{"formula": "CsSnSb", "sg": "P63mc", "xc": "r2SCAN+rVV10", "volume per atom [A^3/atom]": 40.7}
{"formula": "Cu₃Sc₂GaO₆", "sg": "P6₃/mcm, no. 193", "xc": "r2SCAN+U", "total magnetic moment per atom [μB per atom]": 0.00}
{"formula": "LiCuIn₂Te₄", "sg": "I4̄, no. 82", "case": "bands: hse06, direction: fastest, kelvin: 300, field: 100, length: 50", "xc": "ensemble Monte Carlo (on r2SCAN's valleys corrected by HSE06)", "Monte Carlo electron mobility along the field [cm² V⁻¹ s⁻¹]": 1200}
{"formula": "MgZnO₂", "sg": "P4̄m2, no. 115", "observed": "MgZnO2 (alloy, P63mc): band gap 4.5 eV (film)", "xc": "HSE06", "calculated minimum direct band gap [eV]": 3.67, "ρ [g/cm³]": 4.25, "decomposition energy (negative if stable) [meV/atom]": 60}
{"formula": "tetragonal copper cadmium germanium selenide", "observed": "density 5.707 g/cm³ (stannite, 300 K, X-ray)", "xc": "r2SCAN", "ρ [g/cm³]": 5.65, "decomposition energy (negative if stable) [meV/atom]": 3, "atomization energy per atom [eV/atom]": 3.27}
{"formula": "TaNbC₂", "sg": "P4/mmm, no. 123", "xc": "G0W0@r2SCAN", "excited-electron lifetime at 2 eV from one-shot GW [fs]": 9.1, "λ_IMFP of electrons at an energy of 2 eV (G0W0) [nm]": 5.4, "λ_IMFP of electrons at an energy of 5 eV (G0W0) [nm]": 2.2, "G0W0 hole lifetime at 2 eV [fs]": 13.3, "inelastic mean free path (IMFP) of 2 eV holes from G₀W₀ [nm]": 8.8}
{"formula": "La3Bi2Te3", "sg": "P4/nmm", "xc": "PBEsol", "bulk modulus K [GPa]": 54}
{"formula": "KNa4(CN2)2(N3)", "sg": "C2/m", "xc": "r2SCAN", "total (electronic + ionic) dielectric constant": 6.4}
{"formula": "CaPd2Cd", "sg": "I4/mmm", "xc": "r2SCAN", "elastic shear modulus [GPa]": 28, "elastic modulus (E) [GPa]": 75}
{"formula": "KCaAg8Au2", "sg": "Pmmm", "xc": "PBEsol", "bulk modulus K [GPa]": 79}
{"formula": "Hf₂SnO₆", "sg": "Pbcn, no. 60", "xc": "HSE06", "total magnetic moment per atom [μB per atom]": 0.00}
{"formula": "Zn₃BeSe₄", "sg": "P4̄3m, no. 215", "case": "temperature: 300", "xc": "r2SCAN", "lattice thermal conductivity along the c axis at 300 K (BTE, r2SCAN) [W m⁻¹ K⁻¹]": 15.83, "κ_L(isotopically pure)/κ_L(natural) − 1 (r2SCAN, 300 K) [%]": 7.9}
{"formula": "CdZnO2", "sg": "Pmc21", "case": "(110) surface", "xc": "r2SCAN", "surface energy [J/m^2]": 0.96}
{"formula": "Cu₅ZnPt₂O₈", "sg": "Cmmm, no. 65", "xc": "r2SCAN+U", "bulk modulus K [GPa]": 170}
{"formula": "Cu2MgO3", "sg": "Pmmn", "xc": "HSE06, on the structure from r2SCAN+U+rVV10", "high-frequency dielectric constant": 4.78}
{"formula": "Sr₄Zr₃O₁₀", "sg": "Pbca, no. 61", "xc": "r2SCAN", "elastic shear modulus [GPa]": 73, "elastic modulus (E) [GPa]": 187}